Computed values

1. SeOF2 in Pca21: Hartree-Fock calculated band gap 13.56 eV
2. Ni3Ba in R-3m, +1.5% biaxial strain in the (0001) plane: TM calculated band gap 0.00 eV
3. Rb3SbBr6 in Fm-3m, at 6 GPa: HSE06@PBE calculated band gap 3.38 eV
4. CoCaS2O8 in C2/m, +1% uniaxial strain along [100], other dimensions held: GW (G0W0 from HSE06) calculated band gap 7.71 eV
5. 2H-CuYO2, -2.4% biaxial strain in the (10-10) plane: DD-RSH-CAM calculated band gap 4.63 eV [experiment: unstrained CuYO2 (phase not stated): optical gap = 3.5 eV]
6. In6Co in P4/mmm, +2% uniaxial strain along [100], other dimensions held: HISS calculated band gap 0.00 eV
7. TaRbCs2S2Se2 in P2: HSE calculated band gap 3.36 eV
8. D019 SnNi3, +2% uniaxial strain along [0001]: DFT-LDA calculated band gap 0.00 eV [experiment: unstrained SnNi3 (P63/mmc): band gap = 0 eV (a metal, no gap)]
9. Pd2PtSn4 in C2/m, on the lattice of Pd2NiSn4: WC calculated band gap 0.00 eV
10. C10H14MgN4O8 in P-1, at 2 GPa: HSE06+D3 calculated band gap 4.71 eV
11. MnCuNaTeSe in P3m1: HSE calculated band gap 0.82 eV
12. Zr6SiAs2 in P-62m: BEEF-vdW calculated band gap 0.00 eV